First-principles data

## BaPbO3 (space group Imma), started as C2/m
PBEsol results
volumetric mass density: 8.246 g/cm3
mean NN distance: 2.278 Å
lattice constant a: 6.038 Å
lattice parameter b: 8.541 Å
unit-cell edge length c: 6.131 Å
shortest Pb–X distance (X any atom): 2.177 Å
expt.: a = 6.007, b = 8.476, c = 6.063 Å (diffraction, on the paper's own axes); BaPbO3 (perovskite, Pm-3m): density 8.3 g/cm³

## Al₃LuO₆ (space group R3, #146)
PBEsol+D3(BJ) results
Hill shear modulus: 112.8 GPa
VRH-averaged elastic modulus E: 285.3 GPa
single-crystal elastic constant C11: 394.5 GPa
single-crystal elastic constant C12: 163.9 GPa
single-crystal elastic constant C13: 104.6 GPa

## ordered Ge₀.₇₅Sn₀.₂₅ (space group P3m1, #156)
r2SCAN+rVV10 results
N(E) within ~0.2 eV of EF: 0.049 states/eV per atom

## AlIn₂ScO₆ (space group R3, #146)
SevenNet-l3i5 (machine-learned potential) results
V/N: 12 Å³ per atom

## Ni₂CoPtSi₂ (space group P3m1, #156)
PET-OMat-S (machine-learned potential) results
bulk modulus: 211 GPa

## WHfC₂ (space group R3̄m, #166)
LDA results
N(E) within ~0.2 eV of EF: 0.279 states/eV per atom
avg. Fermi velocity vF: 6.125 10⁵ m/s

## TiNiSi4 (space group Amm2)
MACE-MPA-0 (machine-learned potential) results
remark: without LO-TO splitting
ω_max(Γ): 345 cm-1

## VMoN2 (space group R-3m), on the lattice of TiMoN2
PBEsol results
mean NN distance: 2.098 Å
V-site bond length averaged over the 6 nearest neighbours: 2.072 Å